Simulation summary

GeC5Si2 (space group Cm), ε_[100] = -2%, uniaxial by DFT (LDA) → calculated band gap 1.24 eV
orthorhombic dicobalt phosphide, biaxially strained by +2.4% in the (100) plane by DFT (LDA) → volume per atom 10.1 A^3/atom [measured: unstrained Co2P (Pnma): volume 10.92 Å³/atom (diffraction)]
Ti2CS (space group P63/mmc), external pressure of 4 GPa by revTPSS → volume per atom 12.1 A^3/atom [measured: Ti2CS (P63/mmc) at ambient pressure: volume 12.49 Å³/atom (diffraction)]
NaMgLaMoO6 (space group F-43m) by revTPSS → conduction-band effective mass 1.01 m0
tetragonal yttrium oxychloride (space group P4/nmm), biaxially strained by +4.5% in the (110) plane by GW (G0W0 from PBE) → calculated minimum direct energy gap 6.372 eV
B2 AlCo (space group Pm-3m) by DFT-PBEsol → N(E) within ~0.2 eV of EF 0.420 states/eV per atom
TaNbO5 (space group P21/m), +2.25% shear strain between [100] and [010] by DFT-PBEsol → nearest-neighbor distance averaged over all atoms 1.888 Å, shortest Ta–X distance (X in the first shell) 1.875 Å, longest Ta–X distance (X = first-shell neighbor) 2.193 Å
CuCo3PtNi3 intermetallic (space group P-4m2) by TPSS → net magnetization 0.91 μB/atom
Ga3InN4 (space group Cm) by WC → conduction-band effective mass 0.12 m0
CuZnO2 (copper zinc oxide) (space group P3m1) by RPBE → calculated band gap 0.00 eV
YLuO3 (yttrium lutetium oxide) (space group P3m1) by DFT-PBE → conduction-band effective mass 0.46 m0
Hf2Sn2S7Se (space group Cm), +1% biaxial strain in the (001) plane by SevenNet-0 (machine-learned potential) → volume per atom 24.5 A^3/atom
Ge2SbGaTe5 (space group P3m1), biaxially strained by +0.5% in the (0001) plane by rev-vdW-DF2 (remark: doubtful) → N(E) within ~0.2 eV of EF 0.263 states/eV per atom
PdPt3Te4 (palladium platinum telluride) (space group Cm) by PBE+D3(BJ) → a-axis length 13.21 Å, lattice parameter b 3.979 Å, c-axis lattice parameter 6.870 Å, ρ_calc 11.22 g/cm³, nearest-neighbor distance averaged over all atoms 2.604 Å, β (conventional cell) 99.98 °
InGa4Sb5 (indium gallium antimonide) (space group R3m), ε_[0001] = -1.5%, uniaxial by DFT-PBEsol → a-axis length 4.401 Å, c-axis lattice parameter 52.86 Å, ρ_calc 5.632 g/cm³, nearest-neighbor distance averaged over all atoms 2.647 Å, shortest Ga–X distance (X in the first shell) 2.625 Å, longest Ga–X distance (X = first-shell neighbor) 2.669 Å
Cd3SeTe2 (space group P63mc) by DFT-PBEsol → formation energy from the elements -0.42 eV per atom